Computed values

With DFT-LDA, we obtain for CrCsTe2 (R-3m) a theoretical electronic band gap of 0.34 eV.
With DFT (r2SCAN), we obtain for Se substituting for B in Ta3B2 (P4/mbm) (1 in 12) a density of states N(E) averaged over approximately EF ± 0.4 eV of 0.236 states/eV per atom.
Calculations on the (100) surface of WTiSiGe3 (C2) (10.5 Å film) with DFT (r2SCAN) yield a work function φ of 4.52 eV.
Calculations on Au substituting for Zn in BaZnSn2 (C2/c) (1 in 8) with hybrid DFT (HSE06) yield a density of states N(E) averaged over approximately EF ± 0.4 eV of 0.254 states/eV per atom.
Calculations on Ba4SiGe3N8 (P-4) with DFT (PBEsol) yield a reciprocal of the direction-averaged inverse hole effective mass of 1.119 m0, an optical transition energy (median) of 6.324 eV and an energy relative to the composition-weighted average of BaSiN2 and BaGeN2 in their I-42d forms of 9.260 meV per atom.
With DFT-LDA, we obtain for La2Ni3AlGe4 (C222) a density of states N(E) averaged over approximately EF ± 0.4 eV of 0.432 states/eV per atom.
With LAK, we obtain for Al3Ga5AsSb7 (Pmm2) a theoretical largest energy gap near the Fermi level of 0.762 eV and a theoretical HOMO-LUMO energy gap ΔEHL of 0.762 eV.
With DFT (PBEsol), we obtain for RhZn2Ga (P21/m) a density of states N(E) averaged over approximately EF ± 0.2 eV of 0.378 states/eV per atom.
Calculations on a neutral Zn antisite on the P site (Zn_{P}) (5-fold site) in ZnIr4Ca2P3 (P-4m2) (30-atom supercell, referenced to the pure elements) with SevenNet-l3i5 (machine-learned potential) yield an E_f of 1.26 eV.
Calculations on BaB6 (Pm-3m) with hybrid DFT (HSE06) yield a theoretical largest energy gap near the Fermi level of 0.416 eV and a theoretical HOMO-LUMO energy gap ΔEHL of 0.416 eV.
With DD-r2SCANH, we obtain for two-layer pseudowollastonite (CaSiO3) a theoretical largest energy gap near the Fermi level of 8.658 eV and a theoretical HOMO-LUMO energy gap ΔEHL of 8.658 eV.
With PET-OMat-S (machine-learned potential), we obtain for Cd3Zn3NiMn (Amm2) a bulk elastic modulus of 48 GPa.
With hybrid DFT (HSE06), we obtain for CrWB8 (Pmmm) a density of states N(E) averaged over approximately EF ± 0.4 eV of 0.084 states/eV per atom, a frequency of the highest optical mode at Γ in the computed cell of 1009 cm-1 and an energy relative to the composition-weighted average of CrB4 and WB4 in their Pnnm forms of 28.72 meV per atom.
Calculations on the (100) surface plane of CoGe (Pnma) (8.0 Å thick film) with hybrid DFT (HSE06) (remark: doubtful: the cells may be in different spin or electronic states, so their differences needn't come from the stated change) yield a magnetic moment per atom of 0.75 μB/atom.
Calculations on the (11-20) surface plane of Ca2SrN2 (P-3m1) (11.8 Å thick film) with DFT (PBEsol) yield an electron affinity of 2.03 eV.
With hybrid DFT (HSE06), we obtain for a neutral In vacancy (V_{In}) in InPd5 (R32) (24 atoms per supercell) a density of states N(E) averaged over approximately EF ± 0.4 eV of 0.914 states/eV per atom.
Calculations on Ge-site Sb (Sb_{Ge}) (9-fold site) in Zr5Ge3 (Fmmm) (site fraction 1/12) with GAM (remark: doubtful: it includes the strain energy of another functional's geometry) yield a substitutional energy of 0.75 eV.
With DFT-LDA, we obtain for Ag substituting for Si in Bi4Si3O12 (I-43d) (1 in 6) a net μ_spin per cell of 0.993 Bohr magnetons and a max. atomic spin moment ms of 0.065 Bohr magnetons.
With PET-MAD-S 1.6 (machine-learned potential), we obtain for Bi2GaInBa2 (Pm) a volume of 35.8 A^3/atom.
With hybrid DFT (HSE06), we obtain for the (100) surface of Mg2Ir3Zn6 (C2/m) (8.6 Å film) a work function φ of 3.93 eV.
Calculations on As-site Se (Se_{As}) in K2SiAs2 (Ibam) (site fraction 1/12) with DFT (PBEsol) (remark: doubtful: it relaxed to a cell whose proportions differ from the given one's by over 8%) yield a net μ_spin per cell of 0.590 Bohr magnetons and a max. atomic spin moment ms of 0.059 Bohr magnetons.
Measurements on TiO2 (brookite, Pbca) find a mean surface energy of 1 J/m² (calorimetry). With DFT (PBEsol), we obtain for the (010) surface plane of brookite TiO2 (Pbca) (13.8 Å thick film) a surface energy σ of 1.02 J/m².
Calculations on a neutral Cu antisite on the Al site (Cu_{Al}) (site 2 of 4) in Al8AgCuRh2 (P-1) (24 atoms per supercell) with DFT (r2SCAN) yield a mean radial displacement of the defect's first coordination shell (positive outward) of -0.025 Å and a maximum host-atom displacement of 0.226 Å.
Experimentally, VPd3 (I4/mmm) has a shear modulus of 75.5 GPa (ultrasonic sound velocities at 10 MHz). With SevenNet-l3i5 (machine-learned potential), we obtain for VPd3 (P63/mmc) a GH of 45.46 GPa, a Young's modulus E in the Hill approximation of 125.2 GPa, an elastic stiffness c11 of 248.3 GPa, an elastic stiffness c12 of 145.7 GPa, an elastic stiffness c13 of 116.7 GPa and an elastic stiffness c33 of 274.1 GPa.